Computed values

formula	symmetry	case	experiment	method	remark	result
Zr₅Ge₃	P6₃/mcm	+2% strain applied along the [0001] axis	-	PBEsol	doubtful	energy relative to the unstrained cell 5.212 meV/atom
rock salt lithium fluoride	-	+0.8% strain applied along the [001] axis	-	PBEsol	-	energy relative to the unstrained cell 0.132 meV/atom; uniaxial stress, positive in tension 0.783 GPa
In₂Na₃Cl₅	C2/m	-	-	PBE	-	formation energy -1.41 eV per atom
VSiC₂	P6₃mc	in the WSiC₂ lattice	-	revPBE	-	calculated band gap 0.00 eV
Nb₂TaC₃	Immm	-1.5% strain applied along the [001] axis	-	PET-OMat-S (machine-learned potential)	-	volume 11.3 Å³ per atom
Sn₂CdAu	P-6m2	+2.4% strain along [11-20], no Poisson relaxation	-	PBE	-	density of states within about 0.2 eV of the Fermi level 0.472 states/eV per atom; energy relative to the unstrained cell 3.051 meV/atom; uniaxial stress, positive in tension 1.559 GPa
ferroelectric lithium niobate	R3c	-0.5% strain applied along the [1-100] axis	-	PBE	doubtful	electron effective mass 1.14 electron masses
ordered Na₀.₅Li₀.₅NbO₃	R3	applied [0001]–[1-100] shear of +0.75%	-	PBE	-	electron effective mass 1.25 electron masses
rutile NiF2	P42/mnm	-	-	PBE+U	without LO-TO splitting	highest zone-center phonon 526 cm⁻¹
ordered KBr₀.₅I₀.₅	P4/mmm	-	-	GW (G0W0 from PBE)	-	calculated smallest direct gap 5.300 eV
ordered MoSe₁.₅Te₀.₅	P3m1	-2.25% biaxial strain in (0001), no Poisson relaxation	MoSe1.5Te0.5 (alloy, P63/mmc): optical gap = 1.42 eV (1 layer, photoluminescence peak)	PBE+D3(BJ)	-	calculated band gap 0.58 eV
rock salt gallium nitride	-	-	GaN (P63mc): transverse speed of sound = 4.444 km/s (single crystal, average of measured single-crystal elastic constants), Debye temperature = 600 K (298 K); GaN (wurtzite, P63mc): longitudinal speed of sound = 8 km/s	GFN1-xTB (tight binding)	-	longitudinal speed of sound in a polycrystal 5.671 km/s; transverse speed of sound in a polycrystal 3.229 km/s; elastic Debye temperature 480.2 K
SnCdSrH₂	P3m1	-	-	vdW-DF-cx	-	elastic constant C44 32.26 GPa
GeZr₂O₆	C222	-	-	vdW-DF-C09	-	calculated band gap 4.44 eV
Zr₃Ge₃N₈	Imm2	+1% strain applied along the [001] axis	-	PBEsol	-	electron effective mass 0.26 electron masses
MnCoNi2	Pmmm	-	-	MEAM (force field)	-	volume 11.3 Å³ per atom